In the lab, GaV4S8 (rhombohedral lacunar spinel, R3m) shows an ordered moment of 0.22 μB (for V, 1.5 K, powder neutron diffraction). DFT (PBEsol) predicts that GaV4S8 (space group F-43m) has a spin moment of V of 0.11 μB.